First-principles data

RhMo₂Nb₂Ta (space group I4mm) / DFT-PBEsol / volume 16.1 Å³/atom
CuRuHf₂ (space group Fm3̄m), [110] axis strained uniaxially by -0.8% / WC / density of states N(E) averaged over approximately E_F ± 0.2 eV 0.747 states/eV per atom / mean magnitude of the group velocity on the Fermi surface 3.741 10⁵ m/s
SnAl₃Ba₂ (space group Pmm2) / DFT-PBEsol / polycrystalline longitudinal elastic wave velocity v_l 4.401 km/s / transverse acoustic velocity v_T in polycrystalline form 2.702 km/s / Debye temperature from elastic constants 283.1 K
ZrSHCl (space group R3m), [11̄00] axis strained uniaxially by +1.2% / rVV10 / strain energy 1.122 meV per atom / uniaxial stress σ (positive in tension) 1.717 GPa
AgZnPO4 (space group I-4), +1.6% biaxial strain in the (001) plane, other dimensions held / PBEsol+U / strain energy 3.728 meV per atom / mean biaxial stress (tension positive) 2.572 GPa
HfZrRu2P2 (space group P-4m2) / DFT (LDA) / calculated band gap 0.00 eV
Rb2CdO2 (space group Ibam) / DFT-r2SCAN / conduction-band effective mass 0.36 mₑ
ZnLaPO (space group P4/nmm) / DFT-PBEsol / calculated band gap 0.49 eV [lab value: band gap 1.5 eV (approximate)]
MoMgN₂ (space group P6₃/mmc), (101̄0) biaxial strain, ε = +1.5% / DFT-r2SCAN / volume 9.9 Å³/atom [lab value: unstrained MoMgN2 (P63/mmc): volume 9.68 Å³/atom (298 K, diffraction)]
ordered Co₂Hf₀.₅Zr₀.₅Ge₂ (space group Cmmm) / DFT-PBEsol / heat of formation -0.53 eV per atom
Ga₂Ti₆O (space group Fm3̄m) / DFT-PBEsol (remark: without LO-TO splitting) / ω_max(Γ) 517 cm^-1
CdSr₂I₆ (space group P3̄1m) / HSE06+BSE / exciton binding energy (lowest direct state) 0.626 eV / lowest optically allowed excitonic transition energy 2.896 eV / index of refraction n at a wavelength of 589 nm accounting for electron-hole attraction 2.173